Calculated properties

Zr2Se3Te in Cm, monoclinic, 2D sheet, number of layers: 2
functional: PBE+D3(BJ)
work function Φ: 5.03 eV

Ga3AsSb2 in Pm, monoclinic, titanium substituting for gallium (TiGa) (site 3 of 6), 1/12 substitution
functional: PBEsol
remark: doubtful: the moment doesn't fit the electron count, so bands are partly filled on this k-mesh
net magnetic moment of the simulation cell (spin only): 0.778 μB
maximum local spin moment: 0.501 μB

GeSe2O6 in P21/c, (010) surface, 7.0 Å film
functional: RPBE
ionization potential: 7.17 eV

(100) Pb4SSe2Te surface in C2/m, monoclinic, slab thickness = 7.1 Å
functional: PBEsol
E_vac − E_CBM: 4.94 eV

HfW2NbO8 in P2/m, monoclinic, neutral oxygen-site vacancy (VO) (next to 2 Nb and 1 W), supercell size: 24 atoms
functional: PBEsol
density of electronic states g(E) within roughly 0.4 eV on either side of the Fermi level: 0.363 states/eV per atom

Sb2Se2Te in R3m, rhombohedral, 2D sheet, 1L
functional: PET-OMAD-S+D3(BJ) (machine-learned potential)
cleaving energy: 0.72 J/m^2

(010) NaSc2AgO4 surface in C2/m, monoclinic, slab thickness = 8.0 Å
functional: LDA
ionization potential: 5.15 eV

3R-MoS2, 2D sheet, number of layers: 3
functional: HSE06@PBE
calculated smallest direct gap: 2.087 eV

Mo, (111) slab, ca. 10 Å thick, outermost molybdenum exchanged for niobium
functional: PBE
work function Φ: 3.56 eV

Zn2ScInAl2O8 in C2/m
functional: r2SCAN+rVV10
calculated energy band gap: 3.38 eV

SiAs2O7 in P21/c
functional: PBEsol
mass density: 4.493 g/cc
⟨dNN⟩: 1.704 Å
cell parameter a: 4.551 Å
b-axis length: 7.447 Å
c-axis lattice parameter: 6.549 Å
β (conventional cell): 105.1 degrees

(100) Ti4MoN5 surface in C2/m, monoclinic, slab thickness = 17.2 Å
functional: PBEsol
work function Φ: 4.10 eV

A15 Nb3In, tin substituting for indium (SnIn), 1/8 substitution
functional: PBE
density of electronic states g(E) within roughly 0.4 eV on either side of the Fermi level: 1.276 states/eV per atom

HfTiGe2Si2 in F222, (110) surface, 6.5 Å film
functional: r2SCAN+SOC
work function Φ: 4.71 eV

Mg2SnSiN4 in I-4, (100) surface, 11.8 Å film
functional: LDA
calculated energy band gap: 0.00 eV

(0001) C40 TaSi2 surface, slab thickness = 8.7 Å
functional: PET-OMat-S (machine-learned potential)
surface formation energy: 1.96 J/m^2

lonsdaleite (C) in P63/mmc, hexagonal, (10-11) face, hydrogen-terminated film, 12.5 Å thick
functional: r²SCAN
E_vac − E_CBM: 0.44 eV

Ga2TeSe in P3m1, trigonal
functional: PET-OMat-S+D3(BJ) (machine-learned potential)
remark: without LO-TO splitting
highest phonon wavenumber at q = 0 (without LO–TO splitting): 286 1/cm

MgZnO2 in P3m1, trigonal, neutral zinc-site vacancy (VZn), relative to the pure elements, supercell of 36 atoms
functional: MACE-MPA-0 (machine-learned potential)
formation enthalpy: 4.13 eV

In4AsN3 in P-43m, cubic, neutral arsenic-site vacancy (VAs), supercell size: 32 atoms
functional: PBE
average outward relaxation of the first-neighbor shell around the defect: -0.254 Å
largest displacement magnitude among host-lattice atoms: 0.254 Å

Ga3AlN2P2 in Cm, (010) surface, 8.8 Å film
functional: r2SCAN+D3(BJ)
E_vac − E_CBM: 3.83 eV

(010) Au2Ag surface in Immm, orthorhombic, slab thickness = 10.2 Å
functional: PW91
density of electronic states g(E) within roughly 0.2 eV on either side of the Fermi level: 0.272 states/eV per atom

Ti2PBr in P-6m2, hexagonal
functional: SevenNet-l3i5 (machine-learned potential)
remark: doubtful: it relaxed to a cell whose proportions differ from the given one's by over 8%
softest optical mode frequency at q = 0 (negative if unstable): 188.8 1/cm

cubic CeO2
functional: HSEsol
calculated energy band gap: 3.63 eV
experiment: band gap = 3.2 eV (fluorite, single crystal, UV-visible absorption)